| formula | symmetry | system | method | remark | result | experimental value |
|---|---|---|---|---|---|---|
| cubic perovskite CaNbO3 | Pm-3m | - | PBE | - | heat of formation -2.73 eV/atom | - |
| SnGeSi6 | R3m | at 2 GPa | PBE | - | relative volume change -2.480 % | - |
| trigonal AlIn2N3 | P3m1 | - | SevenNet-l3i5+D3(BJ) (machine-learned potential) | - | C44 46.97 GPa; Hill-averaged Poisson ratio 0.321; Vickers hardness (empirical model) 8.858 GPa; polycrystalline longitudinal sound velocity 6.128 km/s; vt (polycrystal) 3.147 km/s; Debye characteristic temperature from elastic data 435.9 K | - |
| monoclinic VTaO5 | P2/m | +2% isotropic strain within the (001) plane | PBEsol | - | computed energy band gap 0.83 eV | - |
| tetragonal Ca2CuO2Cl2 (calcium copper oxychloride) | I4/mmm | -1% isotropic strain within the (001) plane | PET-OMAD-S (machine-learned potential) | - | volume per atom 15.6 Å^3/atom | unstrained Ca2CuO2Cl2 (I4/mmm): volume 15.99 Å³/atom (diffraction) |
| trigonal ZnMg2O3 | P-3m1 | (0001) in-plane biaxial strain of +2%, no out-of-plane cell relaxation | BLYP | - | E(ε) − E(0) 7.872 meV/atom; half-trace of the in-plane stress tensor (compression negative) 4.764 GPa | - |
| rhombohedral Ba2P | R-3m | - | LDA | - | C13 12.27 GPa; C33 35.22 GPa; C44 2.09 GPa; Hill-averaged Poisson ratio 0.397 | - |
| monoclinic In2Mg3GeO8 | Cm | using the Cd3In2GeO8 cell parameters | PBE | - | computed smallest direct gap 1.457 eV | - |
| monoclinic SnPbZn2 | Pm | - | MACE-MPA-0 (machine-learned potential) | doubtful | volume per atom 23.1 Å^3/atom | - |
| orthorhombic NbTiSi4 | Pmma | (001) in-plane biaxial strain of -4.5%, no out-of-plane cell relaxation | LAK | - | density of states within about 0.4 eV of the Fermi energy 0.291 states/eV per atom | - |
| rhombohedral ordered In0.5Ga1.5O3 | R3 | (0001) in-plane biaxial strain of +3%, no out-of-plane cell relaxation | LDA | - | mh* (harmonic average over directions) 1.862 m_e; half-trace of the in-plane stress tensor (compression negative) 14.57 GPa | - |
| PbPd3S4 | Pmmm | - | LDA | - | volume per atom 20.4 Å^3/atom | - |
| body-centered cubic gold | - | - | PBEsol | - | density of states within about 0.2 eV of the Fermi energy 0.281 states/eV per atom; average Fermi velocity 14.07 10⁵ m/s; C11 168.1 GPa; C12 178.2 GPa; C44 72.52 GPa | - |
| tetragonal Al8Fe4Y | I4/mmm | - | PBEsol | - | volume per atom 14.3 Å^3/atom | - |
| InBSb2 | P3m1 | at 3 GPa | PBEsol | - | lattice parameter along the a axis 3.948 angstrom; lattice constant c 7.108 angstrom; theoretical density 6.387 g/cm³; average distance from each atom to its closest neighbor 2.395 angstrom; minimum distance from Sb to its nearest neighbors 2.253 angstrom; longest Sb bond length in the first coordination shell 2.370 angstrom | - |
| tetragonal ordered Sn0.25Si0.25Ge0.5 | I-42d | +1.5% isotropic strain within the (001) plane | r2SCAN | - | mh* (harmonic average over directions) 0.074 m_e | - |
| trigonal AlB2N3 | P-3m1 | - | rev-vdW-DF2 | - | lattice parameter along the a axis 2.711 angstrom; lattice constant c 20.53 angstrom; theoretical density 2.303 g/cm³; average distance from each atom to its closest neighbor 1.595 angstrom | - |
| tetragonal In4NP2Sb | P-4m2 | - | PW91 | doubtful | density of states within about 0.2 eV of the Fermi energy 0.081 states/eV per atom | - |
| tetragonal Ga2MgGeN4 | I-4 | +0.75% isotropic strain within the (001) plane | HSE06@PBE | - | computed energy band gap 3.21 eV | - |
| rhombohedral CrNbWN3 | R32 | - | SevenNet-l3i5 (machine-learned potential) | - | Hill-averaged shear modulus GH 86.89 GPa; E_Hill 234.8 GPa; C11 403.3 GPa; C12 222.5 GPa; C13 142.6 GPa; C33 545.7 GPa | - |
| monoclinic ordered MgIn0.5Al1.5O4 | Cm | -0.8% isotropic strain within the (100) plane | PBEsol | - | longest Al bond length in the first coordination shell 2.033 angstrom; lattice strain Δd/d0 of the (100) planes 0.626 % | - |
| alpha-aluminum | - | - | r2SCAN | - | density of states within about 0.2 eV of the Fermi energy 0.363 states/eV per atom; average Fermi velocity 15.45 10⁵ m/s | - |
| AgCuAl2 | R3m | - | r2SCAN | - | computed energy band gap 0.00 eV | - |
| hexagonal CuNi | P-6m2 | - | r2SCAN | - | average Fermi velocity 3.741 10⁵ m/s | - |
| orthorhombic PtFeSr | Imma | +1.2% axial strain in the [100] direction | PBEsol | - | volume per atom 18.6 Å^3/atom | - |
| triclinic ZrZnLi2H8 | P-1 | at p = 5 GPa | PBEsol | - | volume per atom 8.0 Å^3/atom | - |
| 3R-indium monoselenide | - | +0.5% isotropic strain within the (0001) plane | PBE+D3(BJ) | - | lattice strain Δd/d0 of the (0001) planes -0.428 % | - |
| GeSiO4 | P321 | - | revTPSS | - | electron band mass 0.57 m_e | - |
| cubic CoSb2 (cobalt diantimonide) | Pa-3 | - | PBEsol | - | theoretical density 8.543 g/cm³; average distance from each atom to its closest neighbor 2.542 angstrom; lattice parameter along the a axis 6.172 angstrom; smallest separation between any cobalt atom and another atom 2.542 angstrom | CoSb2 (P21/c): density 8.34 g/cm³ (300 K) |
| WVSeTe3 | P3m1 | - | rev-vdW-DF2 | - | net spin moment 0.13 Bohr magnetons per atom | - |
| tetragonal PbLi2NAs | P4/mmm | -0.5% isotropic strain within the (001) plane | MACE-MPA-0 (machine-learned potential) | - | lowest ω_opt(Γ) (< 0 if imaginary) -60.35 1/cm | - |
| PtZr | Pm-3m | - | PET-OMat-S (machine-learned potential) | - | bulk modulus B0 159 GPa | - |